r2SCANh predicts that chalcopyrite copper aluminum telluride has a calculated minimum direct band gap of 2.29 eV, a calculated energy gap including spin-orbit interaction of 2.12 eV, a volumetric mass density of 5.25 g/cm^3 and a decomposition energy (negative if stable) of -58 meV per atom. Measurements on it find a band gap of 2.06 eV and a density of 5.5 g/cm³ (chalcopyrite).
HSE gives Gd2HgS4 (Fd-3m) a calculated minimum direct band gap of 1.17 eV and a calculated energy gap including spin-orbit interaction of 1.12 eV.
HSE predicts that alpha-GeSe (Pnma) has a calculated minimum direct band gap of 1.36 eV and a calculated energy gap including spin-orbit interaction of 1.33 eV. In experiments on GeSe (Pnma), the smallest direct gap is 1.15 eV (single crystal, room-temperature absorption) and the band gap is 1.1 eV (orthorhombic distorted rocksalt).
HSE gives orthorhombic calcium tin oxide a calculated minimum direct band gap of 4.33 eV, a calculated energy gap including spin-orbit interaction of 4.23 eV, a volumetric mass density of 5.57 g/cm^3 and a decomposition energy (negative if stable) of -9 meV per atom. In experiments on it, the optical gap is 4.44 eV (at an unstated temperature) and the density is 5.572 g/cm³ (perovskite type, X-ray cell volume).
HSE gives Ca$_3$BN$_3$ (P4/mmm) a calculated minimum direct band gap of 1.34 eV.
HSE predicts that Li$_2$GeO$_3$ (lithium metagermanate) (Cmc2$_1$) has a calculated minimum direct band gap of 5.65 eV and a calculated energy gap including spin-orbit interaction of 5.60 eV. Experimentally, Li2GeO3 (Cmc21) has an optical gap of 6.0 eV.
HSE predicts that Sr$_2$LuBiO$_6$ (P2$_1$/c) has a calculated minimum direct band gap of 3.97 eV.
HSE06+D3 predicts that Zn$_3$BeO$_4$ (I$\bar{4}$2m) has a calculated minimum direct band gap of 3.45 eV, a volumetric mass density of 5.51 g/cm^3 and a decomposition energy (negative if stable) of 44 meV per atom.